Comparing methods with experiment: lattice constant c

### CeRu2Ge2 (I4/mmm)
| source | value | notes |
|---|---|---|
| measured | 10.088 Å | CeAl2Ga2 type |
| measured | 10.048 Å | polycrystal, X-ray diffraction |
| measured | 10 Å | 1.5 K, neutron powder diffraction |
| PBEsol | 9.878 Å | calculated |

### Ti2Cd (I4/mmm)
| source | value | notes |
|---|---|---|
| measured | 13.42 Å | MoSi2 type |
| PBEsol | 13.29 Å | calculated |
| r2SCAN | 13.49 Å | calculated |
| PBE | 13.49 Å | calculated |

### BaPtGe3 (I4mm)
| source | value | notes |
|---|---|---|
| measured | 10.234 Å | 293 K, Guinier powder XRD |
| r2SCAN | 10.25 Å | calculated |

### delafossite CuAlO2 (R-3m)
| source | value | notes |
|---|---|---|
| measured | 16.958 Å | delafossite |
| measured | 16.83 Å | delafossite, powder X-ray diffraction |
| PBE0 | 16.93 Å | calculated |
| PBE | 17.12 Å | calculated |
| HSEsol | 16.79 Å | calculated |
| r2SCAN | 16.97 Å | calculated |
| PBEsol | 16.93 Å | calculated |